[r2SCAN+U] fayalite (iron orthosilicate): volume magnetization μ_0M = 0.00 T, energy by which FM order is favored over the best competing order = -15 meV per magnetic atom
[Boltzmann equation in the hybrid HSE06] CuAu-I ordered InGaAs2 (P-4m2), temperature: 300: direction-averaged lattice thermal conductivity κ_lat at 300 K from the HSE06 phonon BTE = 21.91 W/m·K, lattice contribution to the thermal conductivity at 300 K, minimized over direction (Boltzmann equation, HSE06 hybrid functional) = 19.73 W/m·K, anisotropy factor κ_lat(max)/κ_lat(min) at T = 300 K from the BTE with the HSE06 hybrid functional = 1.17, mean relative phonon linewidth at 300 K (BTE, HSE06) = 0.78 %, coherence fraction κ_C/κ_L at 300 K (HSE06, BTE) = 0.31 %; vs measured: In0.5Ga0.5As (alloy, F-43m): thermal conductivity = 0.05 W/(cm K) (polycrystal, lattice part, minimum of the alloy series)
[r2SCAN+rVV10] Li2ZnSnSe4 (Pc): BTE-calculated LTC along the a axis at 300 K using r2SCAN = 5.28 W/m·K, κ_L along b at 300 K (r2SCAN, phonon BTE) = 4.60 W/m·K, κ_ph ∥ c (300 K, BTE, r2SCAN) = 4.83 W/m·K, phonon mean-free-path at a normalised accumulated thermal conductivity of 0.5 at 300 K (Peierls–Boltzmann equation, r²SCAN) = 92.5 nm, isotope-pure κ_ph at T = 300 K, averaged over directions (BTE, r2SCAN) = 4.86 W/m·K, 4ph share of heat-carrying phonon scattering at T = 300 K in vdW-corrected r2SCAN = 15.2 %
[Boltzmann equation in r2SCAN+rVV10, with Mg's mass set to 112.4] chalcopyrite MgSnP2, temperature: 300, mass of: Mg, mass: 112.4: coherence fraction κ_C/(κ_P + κ_C) at 300 K from r2SCAN BTE calculations with one element's mass modified = 0.53 %, relative weight of four-phonon processes in the scattering of heat-conducting phonons at 300 K after changing the mass of one atomic species (r2SCAN Boltzmann transport) = 12.9 %, phonon MFP at 50% κ_L accumulation at 300 K from the r2SCAN BTE with the atomic mass of one element modified = 370.7 nm, κ_ph,a (300 K, r2SCAN BTE, modified mass for one atomic species) = 23.14 W/m·K, b-direction κ_ph at 300 K from the Peierls–Boltzmann equation at the r²SCAN level, with one element assigned a different atomic mass = 23.14 W/m·K, lattice thermal conductivity along the c axis at 300 K (BTE, r2SCAN, one element's mass modified) = 25.34 W/m·K
[GGA-PBEsol] marcasite-type nickel diselenide(001) slab (Pnnm), ISPIN = 1: electron work function = 4.88 eV
[r2SCAN+rVV10] NaCu2Te2(10-10) slab (P-3m1): electron work function = 4.14 eV
[Boltzmann equation in r2SCAN+U] MgNb4VO12 (P1) (remark: without scattering by spins): ratio of maximum to minimum directional lattice thermal conductivity at 300 K from the Boltzmann transport equation with r2SCAN+U = 1.57, smallest principal value of the lattice thermal conductivity tensor at 300 K from the Boltzmann transport equation with r²SCAN+U = 4.45 W/m·K, average lattice thermal conductivity at 300 K from the Boltzmann transport equation with r2SCAN+U = 5.84 W/m·K
[r²SCAN] Sr5Nb4O15 (P-3c1): shear modulus of elasticity = 67 GPa, modulus of elasticity = 171 GPa
[r²SCAN] Mg5Pd10Si16 (F-43m): shear modulus of elasticity = 66 GPa, modulus of elasticity = 168 GPa
[Meep, on r2SCAN] Fe3Co (P4/mmm): contrast of the reticle's dense line/space pattern = 94.0 %, reticle-induced offset in best focus between two pitches = 15.8 nm
[r²SCAN] Mn5ZnGa4 (P-1): total magnetic moment per atom = 0.00 Bohr magnetons per atom
[r2SCAN linear response, Monte Carlo] Co2MnGe (Fm-3m), transition: Curie: Curie point from linear-response theory = 1087 K; vs measured: Curie temperature = 905 K